Simulation summary

## tetragonal Ge3C in P-4m2, +2.4% equibiaxial strain in (110)
DFT (PBEsol) results
atomic volume: 17.3 Å3/atom

## L11 NiCu in R-3m, at 6 GPa
DFT (PBEsol) results
atomic volume: 10.4 Å3/atom

## cubic cobalt sulfide (Co3S4) in Fd-3m
DFT (PBE) results
atomic volume: 14.3 Å3/atom
measured: volume 14.91 Å³/atom (diffraction)

## SiGe in P1, at 10 GPa
AM05 results
atomic volume: 17.3 Å3/atom

## tetragonal europium niobium oxide (EuNb2O6) in P4/mmm, uniaxial strain ∥ [001]: -1%
DFT (PBEsol) results
atomic volume: 13.5 Å3/atom

## orthorhombic ZnSnCSe in I2_12_12_1, uniaxial strain ∥ [010]: +1.5%
PET-OMAD-S (machine-learned potential) results
atomic volume: 19.2 Å3/atom

## TaCu in R-3m
DFT (PBE) results
atomic volume: 15.7 Å3/atom

## SnGe in F-43m
PET-OMat-S (machine-learned potential) results
atomic volume: 30.0 Å3/atom

## cubic ordered Sc0.25Al0.75N in Pm-3m
PET-MAD-S 1.6 (machine-learned potential) results
atomic volume: 9.1 Å3/atom

## tetragonal barium lead titanium oxide (BaPbTi2O6) in P4/mmm
DFT (PBEsol) results
atomic volume: 12.3 Å3/atom

## IrNi7Ge2Si6 in Pm
MACE-MPA-0 (machine-learned potential) results
atomic volume: 12.8 Å3/atom

## tetragonal cesium copper sulfide (CsCu4S3) in P4/mmm
DFT (PBEsol) results
atomic volume: 18.1 Å3/atom

## trigonal NbSSe in P3m1, +0.8% equibiaxial strain in (0001)
GFN1-xTB (tight binding) results
atomic volume: 16.4 Å3/atom

## WGeSi in Cmcm, +2% biaxial strain in the (010) plane
DFT (PBEsol) results
atomic volume: 14.6 Å3/atom

## orthorhombic barium bismuth arsenide (Ba4BiAs) in Cmcm, +0.75% equibiaxial strain in (100)
DFT (PBE) results
atomic volume: 42.9 Å3/atom

## tetragonal Ti-Ta-Ru compound TiTaRu2 in P4/mmm, uniaxial strain ∥ [001]: -0.5%
SevenNet-l3i5 (machine-learned potential) results
atomic volume: 15.3 Å3/atom

## TaMnFe in Amm2, -1% uniaxial strain along [100]
PET-OMat-S (machine-learned potential) results
atomic volume: 12.8 Å3/atom

## rhombohedral bismuth lead tin oxide (Bi2PbSnO6) in R-3
DFT-LDA results
atomic volume: 15.6 Å3/atom

## orthorhombic Sr-Pt-In compound SrPtIn2 in Cmcm
PET-MAD-S 1.6 (machine-learned potential) results
atomic volume: 24.7 Å3/atom

## Mo2GaC MAX phase, -1.2% equibiaxial strain in (11-20)
r2SCAN meta-GGA results
atomic volume: 13.1 Å3/atom

## monoclinic Ta2W2CN in P2/m, uniaxial strain ∥ [100]: +1.5%
MACE-MPA-0 (machine-learned potential) results
atomic volume: 13.0 Å3/atom

## tetragonal strontium nickel germanide (SrNi2Ge2) in I4/mmm
DFT (PBE) results
atomic volume: 18.3 Å3/atom

## Ni4GeSi3 in R3, +2.4% biaxial strain in the (0001) plane
DFT (PBEsol) results
atomic volume: 11.8 Å3/atom

## cubic Mg-Pt-Ag-Ga compound MgPtAgGa in F-43m
DFT (PBE) results
atomic volume: 16.6 Å3/atom

## WP in P-6m2
DFT (PBE) results
atomic volume: 14.7 Å3/atom
measured: WP (Pnma): volume 14.39 Å³/atom (diffraction)

## Cr2Nb4Si5 in Ibam
DFT (PBE) results
atomic volume: 14.5 Å3/atom

## tetragonal TiTaCN in P4/mmm
LAK results
atomic volume: 10.6 Å3/atom

## HfTi2NbSi8 in Amm2
DFT (PBE) results
atomic volume: 15.1 Å3/atom

## cubic copper cobalt sulfide (CuCo5S8) in F-43m, -0.5% equibiaxial strain in (111)
DFT (PBEsol) results
atomic volume: 14.0 Å3/atom

## As2Te3 in C2/m, -0.8% uniaxial strain along [100]
PBEsol+D3 results
atomic volume: 27.3 Å3/atom
measured: unstrained As2Te3 (C2/m): volume 28.45 Å³/atom (diffraction)

## Cu, pressurized to 8 GPa
GFN1-xTB (tight binding) results
atomic volume: 12.8 Å3/atom
measured: Cu (Fm-3m) at ambient pressure: volume 11.81 Å³/atom (diffraction)

## RhNiAs in P4/nmm
DFT (PBEsol) results
atomic volume: 12.9 Å3/atom
measured: volume 13.05 Å³/atom (diffraction)